Calculated properties

Task: estimate the r2SCAN+rVV10 result for YVSe$_{4}$ (P$\bar{1}$, no. 2).
Answer: in-plane electron effective mass 1.5 m_e, density of states effective mass for electrons 3.8 m_e, electron effective density of states (Nc) at 300 K 1.9e+20 per cm³, E$_{CB2}$ − E$_{CB1}$ 0.25 eV, hole effective mass 1.7 m_e and intralayer hole effective mass 1.6 m_e

Task: estimate the r2SCAN+U+rVV10 result for Tl2CoCl2F2 (C2/m).
Answer: in-plane electron effective mass 8.2 m_e, density of states effective mass for electrons 11 m_e, electron effective density of states (Nc) at 300 K 9e+20 per cm³, gap to the next-higher conduction band in the same spin channel 0.39 eV, hole effective mass 2.0 m_e and intralayer hole effective mass 1.6 m_e

Task: estimate the r2SCAN+rVV10 result for LiHI$_{3}$ (P$\bar{1}$, no. 2).
Answer: in-plane electron effective mass 2.7 m_e, density of states effective mass for electrons 3.5 m_e, electron effective density of states (Nc) at 300 K 1.6e+20 per cm³, E$_{CB2}$ − E$_{CB1}$ 2.06 eV, hole effective mass 1.4 m_e and intralayer hole effective mass 1.1 m_e

Q: What does r2SCAN+rVV10 give for YbGeI$_{4}$ (C2/m, no. 12)?
A: The in-plane electron effective mass is 0.40 m_e, the density of states effective mass for electrons is 0.94 m_e, the electron effective density of states (Nc) at 300 K is 2.3e+19 per cm³, the E$_{CB2}$ − E$_{CB1}$ is 0.48 eV, the hole effective mass is 34 m_e and the intralayer hole effective mass is 23 m_e.

Task: estimate the r2SCAN+rVV10 result for YBrCl2 (C2/m).
Answer: in-plane electron effective mass 1.1 m_e, density of states effective mass for electrons 1.3 m_e, electron effective density of states (Nc) at 300 K 3.5e+19 per cm³, E$_{CB2}$ − E$_{CB1}$ 0.30 eV, hole effective mass 1.8 m_e and intralayer hole effective mass 2.5 m_e

Q: What does r2SCAN+U+rVV10 give for TiCl$_{3}$ (P$\bar{1}$, no. 2)?
A: The in-plane electron effective mass is 14 m_e, the density of states effective mass for electrons is 11 m_e, the electron effective density of states (Nc) at 300 K is 8.8e+20 per cm³, the gap to the next-higher conduction band in the same spin channel is 0.01 eV, the hole effective mass is 10 m_e and the intralayer hole effective mass is 9.9 m_e.

Q: What does r2SCAN+rVV10 give for BiBr2Cl (C2/m)?
A: The in-plane electron effective mass is 0.59 m_e, the density of states effective mass for electrons is 1.1 m_e, the electron effective density of states (Nc) at 300 K is 2.8e+19 per cm³, the E$_{CB2}$ − E$_{CB1}$ is 0.58 eV, the hole effective mass is 1.4 m_e and the intralayer hole effective mass is 1.7 m_e.

Task: estimate the r2SCAN+rVV10 result for monoclinic GeP (C2/m).
Answer: in-plane electron effective mass 0.34 m_e, density of states effective mass for electrons 0.79 m_e, electron effective density of states (Nc) at 300 K 1.8e+19 per cm³, E$_{CB2}$ − E$_{CB1}$ 0.24 eV, hole effective mass 0.40 m_e and intralayer hole effective mass 0.75 m_e

Q: What does r2SCAN+rVV10 give for InHfF5 (Immm)?
A: The in-plane electron effective mass is 0.53 m_e, the density of states effective mass for electrons is 1.0 m_e, the electron effective density of states (Nc) at 300 K is 2.5e+19 per cm³, the E$_{CB2}$ − E$_{CB1}$ is 0.78 eV, the hole effective mass is 5.4 m_e and the intralayer hole effective mass is 4.1 m_e.

Q: What does r2SCAN+rVV10 give for AgS$_{2}$ (C2/m, no. 12)?
A: The in-plane electron effective mass is 0.41 m_e, the density of states effective mass for electrons is 0.61 m_e, the electron effective density of states (Nc) at 300 K is 1.2e+19 per cm³, the E$_{CB2}$ − E$_{CB1}$ is 1.70 eV, the hole effective mass is 1.3 m_e and the intralayer hole effective mass is 1.8 m_e.

Task: estimate the r2SCAN+U+rVV10 result for CuMn$_{5}$Br$_{12}$ (C2/m, no. 12).
Answer: in-plane electron effective mass 30 m_e, density of states effective mass for electrons 11 m_e, electron effective density of states (Nc) at 300 K 8.5e+20 per cm³, gap to the next-higher conduction band in the same spin channel 3.09 eV, hole effective mass 5.9 m_e and intralayer hole effective mass 4.6 m_e

Q: What does r2SCAN+U+rVV10 give for TlMnGe$_{2}$Cl$_{8}$ (P$\bar{1}$, no. 2)?
A: The in-plane electron effective mass is 33 m_e, the density of states effective mass for electrons is 14 m_e, the electron effective density of states (Nc) at 300 K is 1.3e+21 per cm³, the gap to the next-higher conduction band in the same spin channel is 2.17 eV, the hole effective mass is 2.2 m_e and the intralayer hole effective mass is 2.1 m_e.

Q: What does r2SCAN+U+rVV10 give for V$_{3}$SBr$_{6}$Cl (Cm, no. 8)?
A: The in-plane electron effective mass is 14 m_e, the density of states effective mass for electrons is 9.1 m_e, the electron effective density of states (Nc) at 300 K is 6.8e+20 per cm³, the gap to the next-higher conduction band in the same spin channel is 0.01 eV, the opposite-spin CB edge relative to the overall CB minimum is 1.05 eV and the hole effective mass is 6.1 m_e.

Q: What does r2SCAN+rVV10 give for PaZrI4 (Cm)?
A: The in-plane electron effective mass is 5.8 m_e, the density of states effective mass for electrons is 8.2 m_e, the electron effective density of states (Nc) at 300 K is 5.9e+20 per cm³, the gap to the next-higher conduction band in the same spin channel is 0.14 eV, the hole effective mass is 2.6 m_e and the intralayer hole effective mass is 2.7 m_e.

Q: What does r2SCAN+U+rVV10 give for LiTiBr4 (P2/m, No. 10)?
A: The in-plane electron effective mass is 9.1 m_e, the density of states effective mass for electrons is 11 m_e, the electron effective density of states (Nc) at 300 K is 9.2e+20 per cm³, the gap to the next-higher conduction band in the same spin channel is 0.02 eV, the hole effective mass is 4.2 m_e and the intralayer hole effective mass is 2.9 m_e.

Q: What does r2SCAN+rVV10 give for Sc$_{2}$PuBr$_{6}$ (C2/m, no. 12)?
A: The in-plane electron effective mass is 7.4 m_e, the density of states effective mass for electrons is 14 m_e, the electron effective density of states (Nc) at 300 K is 1.3e+21 per cm³, the gap to the next-higher conduction band in the same spin channel is 0.00 eV, the hole effective mass is 2.3 m_e and the intralayer hole effective mass is 3.3 m_e.

Q: What does r2SCAN+rVV10 give for C12H8CuN4O2 (P21)?
A: The in-plane electron effective mass is 16 m_e, the density of states effective mass for electrons is 4.1 m_e, the electron effective density of states (Nc) at 300 K is 2.1e+20 per cm³, the gap to the next-higher conduction band in the same spin channel is 0.00 eV, the opposite-spin CB edge relative to the overall CB minimum is 1.10 eV and the hole effective mass is 12 m_e.

Task: estimate the r2SCAN+rVV10 result for ordered CuGe$_{0.75}$Si$_{0.25}$O$_{3}$ (Pmm2, no. 25).
Answer: in-plane electron effective mass 3.0 m_e, density of states effective mass for electrons 8.4 m_e, electron effective density of states (Nc) at 300 K 6.1e+20 per cm³, gap to the next-higher conduction band in the same spin channel 0.00 eV, hole effective mass 4.2 m_e and intralayer hole effective mass 4.0 m_e

Task: estimate the r2SCAN+rVV10 result for Al$_{2}$Se$_{5}$ (C2/m, no. 12).
Answer: in-plane electron effective mass 0.27 m_e, density of states effective mass for electrons 0.71 m_e, electron effective density of states (Nc) at 300 K 1.5e+19 per cm³, E$_{CB2}$ − E$_{CB1}$ 0.64 eV, hole effective mass 0.88 m_e and intralayer hole effective mass 0.69 m_e

Q: What does r2SCAN+rVV10 give for ScPSe$_{3}$S (P$\bar{1}$, no. 2)?
A: The in-plane electron effective mass is 0.66 m_e, the density of states effective mass for electrons is 1.7 m_e, the electron effective density of states (Nc) at 300 K is 5.5e+19 per cm³, the E$_{CB2}$ − E$_{CB1}$ is 0.65 eV, the hole effective mass is 1.7 m_e and the intralayer hole effective mass is 1.5 m_e.

Q: What does r2SCAN+rVV10 give for GeS (Cmcm, no. 63)?
A: The in-plane electron effective mass is 1.4 m_e, the density of states effective mass for electrons is 0.66 m_e, the electron effective density of states (Nc) at 300 K is 1.3e+19 per cm³, the E$_{CB2}$ − E$_{CB1}$ is 2.46 eV, the hole effective mass is 0.15 m_e and the intralayer hole effective mass is 0.11 m_e.
As measured, GeS (orthorhombic layered, Pnma) has a hole mass of 1.59 m_e (along b, 77 K, ARPES).

Q: What does r2SCAN+rVV10 give for PdHfSe$_{2}$ (P2$_{1}$/c, no. 14)?
A: The in-plane electron effective mass is 0.76 m_e, the density of states effective mass for electrons is 1.9 m_e, the electron effective density of states (Nc) at 300 K is 6.7e+19 per cm³, the E$_{CB2}$ − E$_{CB1}$ is 0.27 eV, the hole effective mass is 0.63 m_e and the intralayer hole effective mass is 0.63 m_e.

Q: What does r2SCAN+rVV10 give for Hg3SbAsS3 (P21/c)?
A: The in-plane electron effective mass is 0.71 m_e, the density of states effective mass for electrons is 0.97 m_e, the electron effective density of states (Nc) at 300 K is 2.4e+19 per cm³, the E$_{CB2}$ − E$_{CB1}$ is 0.00 eV, the hole effective mass is 0.70 m_e and the intralayer hole effective mass is 0.50 m_e.

Task: estimate the r2SCAN+U+rVV10 result for NiCoCl$_{4}$ (P2/m, no. 10).
Answer: in-plane electron effective mass 7.4 m_e, density of states effective mass for electrons 18 m_e, electron effective density of states (Nc) at 300 K 1.8e+21 per cm³, gap to the next-higher conduction band in the same spin channel 0.04 eV, hole effective mass 2.9 m_e and intralayer hole effective mass 1.9 m_e